formula	space group	system	functional	result	experiment
La2O2Se	P-3m1	at 0.5 GPa	r2SCAN	unit-cell edge length a 4.082 angstrom; c 7.155 angstrom; calculated density 6.253 g/cm^3; average nearest-neighbour interatomic distance 2.548 angstrom; shortest O–neighbor distance in the first coordination shell 2.402 angstrom; distance from O to its farthest first-shell neighbor 2.439 angstrom	La2O2Se (P-3m1) at ambient pressure: a = 4.07, c = 7.124 Å (diffraction)
beta-MgAgSb	P4/nmm	+0.75% biaxial strain in the (100) plane	r2SCAN	density of states N(E) averaged over approximately EF ± 0.2 eV 0.111 states/eV per atom; strain-induced change in total energy 0.950 meV atom⁻¹; mean in-plane normal stress in the tension-positive convention 0.861 GPa	-
CaCu2Ga4Y	Amm2	-	r2SCAN	density of states N(E) averaged over approximately EF ± 0.2 eV 0.268 states/eV per atom	-
PtSSe	C2/m	+2.4% biaxial strain in the (100) plane	DD-RSH-CAM	calculated band gap Eg 0.93 eV	-
Co3Si	Pm-3m	-0.75% biaxial strain in the (111) plane	SevenNet-l3i5 (machine-learned potential)	cell volume per atom 10.4 Å³/atom	-
N5Nb4	I4/m	-0.8% biaxial strain in the (001) plane	PET-MAD-S 1.6 (machine-learned potential)	cell volume per atom 11.1 Å³/atom	unstrained N5Nb4 (I4/m): volume = 11.28 Å³/atom (diffraction)
MgNi5	Cmmm	-	MACE-MPA-0 (machine-learned potential)	cell volume per atom 11.7 Å³/atom	-
ordered VSi0.25Ge0.75	R3	-	LAK	density of states N(E) averaged over approximately EF ± 0.4 eV 0.539 states/eV per atom	-